Simulation summary

r2SCAN+D3(BJ) predicts that Bi2 S1 Te2 (C2/m) has a V/N of 32 A^3/atom. Experiment gives Bi2 S1 Te2 (R-3m) a volume of 32.29 Å³/atom (diffraction).

r²SCAN gives As1 P1 Sr1 Tl2 (P1) a V/N of 29 A^3/atom.

PET-OMAD-S (machine-learned potential) predicts that Ag3 Al1 Ga2 S6 (P31m) has a V/N of 18 A^3/atom.

PET-OMAD-S (machine-learned potential) gives Rh3 V2 (Immm) a V/N of 13 A^3/atom.

PBEsol predicts that Pd5 S1 (P-1) has a V/N of 14 A^3/atom.

MACE-MPA-0 (machine-learned potential) predicts that Mn1 O6 Sr2 Zr1 (Fm-3m) (remark: not the ground state) has a V/N of 13 A^3/atom.

HSE06 predicts that CdHg2Zn3Te6 (P31m) has a V/N of 32 A^3/atom.

PET-OMAD-S (machine-learned potential) predicts that Bi1 In1 Pd2 Zr2 (I-42d) has a V/N of 22 A^3/atom.

rVV10 predicts that Nb1 S6 Sn1 W1 (Cm) has a V/N of 21 A^3/atom.

EAM (force field) gives Co5 Ni4 Pt4 (I4/m) a V/N of 12 A^3/atom.

HSE06 gives ordered Rb0.5Na0.5PbSb (Cm) a V/N of 37 A^3/atom.

rev-vdW-DF2 predicts that Bi2 Po3 (R-3m) has a V/N of 37 A^3/atom.

r²SCAN predicts that O6 Ti1 V3 (R3) has a V/N of 10 A^3/atom.

r²SCAN predicts that Al1 C2 Nb4 Si1 (P-6m2) has a V/N of 14 A^3/atom.

PBEsol predicts that TaAlSi (P3212) has a V/N of 15 A^3/atom.

PBEsol predicts that O8 Ru1 Ta1 Ti1 V1 (Imm2) has a V/N of 11 A^3/atom.

HSE06 predicts that C1 Mo1 N5 Nb1 W4 (Pm) (remark: doubtful: this method may have relaxed the cell to another structure than the given one) has a V/N of 10 A^3/atom.

r2SCAN+D3(BJ) predicts that Cl2 P1 Rh1 (P3m1) has a V/N of 20 A^3/atom.

r²SCAN predicts that ordered Mo0.75W0.25Pt2 (Immm) has a V/N of 15 A^3/atom.

PBEsol predicts that ThCr2Si2-type GdIr2Si2 (remark: not the ground state) has a V/N of 16 A^3/atom.

HSE06 predicts that Ag1 Al2 Cu1 Te4 (I-42m) has a V/N of 29 A^3/atom.

EAM (force field) gives ZrAgAl (Cmcm) (remark: doubtful: it relaxed to a cell whose proportions differ from the given one's by over 8%) a V/N of 19 A^3/atom.

PBEsol predicts that O1 Sc2 Zr1 (Cmmm) has a V/N of 17 A^3/atom.

SevenNet-0 (machine-learned potential) predicts that Ni4 Sn2 Y1 Zn1 (R-3m) has a V/N of 16 A^3/atom.